Simulation summary

According to PBE+D3(BJ), Nb2O3Se in P3m1 (+3% biaxial strain in the (0001) plane) has an average volume per atom of 14.8 Å3/atom.
According to GGA-PBE, alpha-cristobalite SiO2 (-1% uniaxial strain along [001]) has an average volume per atom of 15.2 Å3/atom. Experiment gives unstrained SiO2 (P41212) a volume of 14.36 Å³/atom (301 K, diffraction).